Calculated properties

1. Cs2MgSn [Cmcm]: HSE06 computed minimum direct band gap 0.68 eV, density ρ 3.50 g/cm3
2. ScPt4Al [I4/mmm]: r2SCAN formation energy -1.14 eV atom⁻¹
3. CrMo2Cl9 [P1]: r2SCAN max. atomic moment 2.77 μB, J_s 0.00 T, min(E_non-FM) − E_FM -82 meV per magnetic atom
4. Yb3Si5 [P-62m]: r2SCAN formation energy -0.59 eV atom⁻¹; vs experimental value: formation enthalpy = -330 kJ/mol, or -0.428 eV/atom (298 K, Knudsen effusion mass spectrometry and weight loss)
5. Li5Mn3Al2O10 [P-1]: PBE cell volume per atom 9.0 A^3/atom
6. NiBO3 [R-3], compare: mixture: PBEsol V_PBEsol 8.11 A^3/atom, E_form at the PBEsol level -1.560 eV atom⁻¹, maximum atomic moment m_max at the PBEsol level 1.23 μB
7. NaMoF4 [P21/c]: r2SCAN density ρ 3.86 g/cm3, ΔE vs. competing phases 8 meV atom⁻¹, E_coh 4.45 eV atom⁻¹
8. Li7N2F [R3m]: r2SCAN cell volume per atom 9.2 A^3/atom
9. ThNi8BeSi4 [I4/mcm]: PBEsol mean linear thermal expansion coefficient at 300 K (full QHA, PBEsol) 10.5 ppm/K, PBEsol percentage of the other modes' thermal expansion cancelled at 300 K by phonons that stiffen on expansion 0.0 %
10. MnPdGa4 [P4_2/mmc]: r2SCAN cell volume per atom 16.3 A^3/atom
11. Pd2Ga [I4/mmm]: r2SCAN computed E_g 0.00 eV
12. NiMn2S3 [P6_322]: r2SCAN+rVV10 max. atomic moment 4.20 μB, J_s 0.00 T, min(E_non-FM) − E_FM -67 meV per magnetic atom
13. BaPt2Zn3 [P6/mmm], no spin: r2SCAN density ρ 10.24 g/cm3, E_coh 3.57 eV atom⁻¹, DOS(E_F) 0.33 per eV per atom
14. Cu2GeTe2Se [Cc]: r2SCAN+rVV10 density ρ 6.00 g/cm3, ΔE vs. competing phases 40 meV atom⁻¹, E_coh 3.47 eV atom⁻¹
15. LaCrN2 [P4/nmm]: PBE cell volume per atom 13.5 A^3/atom
16. Ba9Sr11O20 [R-3m]: G₀W₀@r2SCAN lowest direct r2SCAN+G0W0 bandgap 3.79 eV, offset of the smallest direct gap above the band gap in G0W0 starting from r2SCAN 0.00 eV